Simulation summary

With r2SCAN meta-GGA, we obtain for the (321) surface of HfW7 [Im-3m] a surface energy of 3.53 J/m2. With r2SCAN+rVV10, we obtain for monoclinic Bi<sub>2</sub>CoIrSe<sub>2</sub> [P2<sub>1</sub>] an atomic volume of 20.0 Å^3/atom. Calculations on tetragonal Cs<sub>3</sub>ZnBr<sub>5</sub> [I4/mcm] with r2SCAN meta-GGA yield a mass per unit volume of 4.02 g/cc, a formation energy with respect to competing phases of -4 meV/atom and an atomisation energy per atom of 2.90 eV/atom. Calculations on orthorhombic ScMoB<sub>4</sub> [Pbam] with r2SCAN meta-GGA yield a shear modulus μ of 189 GPa and a modulus of elasticity in tension of 446 GPa. With r2SCAN meta-GGA, we obtain for the (210) surface of cubic MgIr<sub>8</sub>Ga<sub>7</sub> [Pm-3m] a surface energy of 1.83 J/m2. With r2SCAN meta-GGA, we obtain for the (210) surface of cubic Ba<sub>2</sub>TiSnO<sub>6</sub> [Fm-3m] (remark: may be polar) a surface energy of 1.48 J/m2. Calculations on Ag6Be3Sn2MoTe11Br [Cm] with HSE06 hybrid DFT yield a theoretical band gap E<sub>g</sub> of 0.24 eV. With r2SCAN meta-GGA, we obtain for the (100) surface of ScZr3O [Pm-3m] a surface energy of 1.45 J/m2. Calculations on rhombohedral SrFe<sub>7</sub>Sc<sub>15</sub>InS<sub>32</sub> [R3m] with r2SCAN meta-GGA yield a shear modulus μ of 32 GPa and a modulus of elasticity in tension of 84 GPa. Calculations on LiBC [P-6m2] with r2SCAN+rVV10 yield a shear modulus μ of 128 GPa and a modulus of elasticity in tension of 302 GPa. Calculations on rhombohedral ScInSe<sub>2</sub> [R-3m] with HSE06+D3 yield a theoretical smallest direct gap of 1.40 eV, a theoretical SOC-corrected band gap of 0.31 eV, a mass per unit volume of 5.48 g/cc and a formation energy with respect to competing phases of 37 meV/atom. Calculations on MgBe2P2 [P-3m1] with r2SCAN+rVV10 yield an incompressibility of 95 GPa. Calculations on the (0001) surface of rhombohedral Sc<sub>2</sub>HgB<sub>3</sub> [R-3m] with r2SCAN meta-GGA yield a vacuum work function of 4.27 eV. Calculations on C40 TiSi<sub>2</sub> [P6<sub>2</sub>22] with r2SCAN meta-GGA yield a theoretical band gap E<sub>g</sub> of 0.00 eV. Experiment gives TiSi2 (Fddd) a band gap of 0 eV (a metal, no gap). With r2SCAN meta-GGA, we obtain for trigonal Mg<sub>29</sub>Hf<sub>6</sub>BiN<sub>4</sub> [P3m1] a mass per unit volume of 4.10 g/cc, a formation energy with respect to competing phases of 39 meV/atom, an atomisation energy per atom of 3.11 eV/atom and a N(E<sub>F</sub>) of 0.38 per eV per atom. Calculations on BaSc6Zr3C6 [C2/m] with r2SCAN meta-GGA yield an atomic volume of 22.4 Å^3/atom. Calculations on rhombohedral Ni<sub>3</sub>Mn<sub>3</sub>V<sub>4</sub>O<sub>16</sub> [R32] with r2SCAN+U (remark: the magnetic order is undecided) yield a total magnetic moment per atom of 0.23 μB/atom. With r2SCAN meta-GGA, we obtain for the (110) surface of cubic Co<sub>2</sub>FeSi [Fm-3m] (slab: large) a DFT-r2SCAN CO adsorption energy of -1.92 eV. With r2SCAN+U, we obtain for the (210) surface of cubic Ba<sub>2</sub>NdFeO<sub>6</sub> [Fm-3m] (remark: may be polar) a surface energy of 0.97 J/m2. Calculations on Cs2SiCl4 [Pnma] with r2SCAN+rVV10 yield an atomic volume of 33.5 Å^3/atom. Calculations on orthorhombic InPO<sub>4</sub> [Imma] with r2SCAN+rVV10 yield an atomic volume of 13.9 Å^3/atom. As measured, InPO4 (Cmcm) has a volume of 11.75 Å³/atom (diffraction). Calculations on monoclinic BeCrV<sub>5</sub>B<sub>7</sub>As<sub>2</sub>O<sub>32</sub> [P2] with r2SCAN+rVV10 yield an atomic volume of 12.6 Å^3/atom. With r2SCAN meta-GGA, we obtain for K5Mo4AsO16 [P-1] a total magnetic moment per atom of 0.00 μB/atom. With G₀W₀@r2SCAN, we obtain for RaSiN2 [Cmce] a one-shot GW band gap of 4.27 eV.